Calculations on silica (SiO$_{2}$) (I4$_{1}$/amd) (+0.5% axial strain in the [100] direction) with BKS (force field) yield an E(ε) − E(0) of 0.201 meV atom⁻¹ and an axial stress under uniaxial loading (tensile positive) of 0.621 GPa. With r2SCAN meta-GGA, we obtain for AgScSe$_{4}$Sn$_{2}$ (P$\bar{1}$) (ordered P$\bar{1}$ structure) a volume per atom of 24.9 A^3/atom. With r²SCAN+rVV10, we obtain for In4PbGe3Te4 (Pm) (+1.5% biaxial strain in the (001) plane) a volume per atom of 33.4 A^3/atom. Calculations on In$_{2}$Se$_{5}$ (Cc) (-1% axial strain in the [100] direction) with rev-vdW-DF2 yield a harmonic mean of the directional hole effective masses of 0.993 mₑ, an E(ε) − E(0) of 0.417 meV atom⁻¹ and an axial stress under uniaxial loading (tensile positive) of -0.461 GPa. Calculations on Ba2ZrSnO6 (P4/mmm) with evGW@r²SCAN yield a calculated lowest direct band-gap energy E$_{dir}$ of 6.265 eV. When BaZr0.5Sn0.5O3 (alloy, Pm-3m) is measured, the band gap is 4.2 eV (UV-vis diffuse reflectance at room temperature). Calculations on Cr2S3 (R-3c) with DFT (PBEsol) yield a magnetization M of 0.00 μB per atom. Calculations on WTeO6 (P6/mmm) with SCAN (remark: doubtful: it includes the strain energy of another functional's geometry) yield a ΔE relative to the Cmmm configuration of 11.71 meV atom⁻¹. With HSE06 hybrid DFT, we obtain for PbSi4O9 (C2) a heat of formation of -2.59 eV per atom.